{"formula": "CaFe₂HfO₆", "sg": "R32, no. 155", "xc": "MACE-MPA-0 (machine-learned potential)", "remark": "without LO-TO splitting", "ω_max(Γ) [1/cm]": 571}
{"formula": "MoTiN2", "sg": "R-3m", "xc": "DFT-PBE", "remark": "without LO-TO splitting", "ω_max(Γ) [1/cm]": 580}
{"formula": "InGaAsSb", "sg": "Pmm2, no. 25", "case": "(001) plane strained biaxially by -2.4%", "xc": "PET-MAD-S 1.6 (machine-learned potential)", "remark": "without LO-TO splitting", "ω_max(Γ) [1/cm]": 233}
{"formula": "rock-salt RbH", "sg": "Fm-3m", "case": "+1.5% biaxial strain in the (001) plane, other dimensions held", "xc": "DFT-PBEsol", "remark": "without LO-TO splitting", "ω_max(Γ) [1/cm]": 446}
{"formula": "NaScN₂I₂", "sg": "P4/mbm, no. 127", "xc": "PET-OMat-S (machine-learned potential)", "remark": "without LO-TO splitting", "ω_max(Γ) [1/cm]": 1826}
{"formula": "SnS", "case": "nanosheet, uniaxial strain ε_xx = +0.8%, x ∥ shortest lattice vector", "xc": "DFT-PBEsol", "remark": "without LO-TO splitting", "ω_max(Γ) [1/cm]": 298}
{"formula": "ZnTiO₃", "sg": "Pm3̄m, no. 221", "case": "under 8 GPa", "xc": "PBEsol+U", "remark": "without LO-TO splitting", "ω_max(Γ) [1/cm]": 768}
{"formula": "GaP", "case": "(001) plane strained biaxially by -3%", "xc": "PET-OMat-S (machine-learned potential)", "remark": "without LO-TO splitting", "ω_max(Γ) [1/cm]": 362, "observed": "unstrained GaP (F-43m): highest zone-centre phonon = 366 cm⁻¹ (300 K, infrared reflectivity)"}
{"formula": "Na₂OsCl₃Br₃", "sg": "Fmm2, no. 42", "xc": "MACE-MPA-0 (machine-learned potential)", "remark": "without LO-TO splitting", "ω_max(Γ) [1/cm]": 297}
{"formula": "zinc-blende AlP", "case": "uniaxial strain ε = -1.5% along [110]", "xc": "DFT (LDA)", "remark": "without LO-TO splitting", "ω_max(Γ) [1/cm]": 450, "observed": "unstrained AlP (F-43m): zone-centre TO phonon = 54.6 meV (300 K)"}
{"formula": "AgAlTe₂", "sg": "P3̄m1, no. 164", "xc": "DFT-PBE", "remark": "without LO-TO splitting", "ω_max(Γ) [1/cm]": 263}
{"formula": "Sc₂GaN₃", "sg": "P3̄m1, no. 164", "case": "in the unit cell of Sc₂AlN₃", "xc": "SevenNet-0 (machine-learned potential)", "remark": "without LO-TO splitting", "ω_max(Γ) [1/cm]": 683}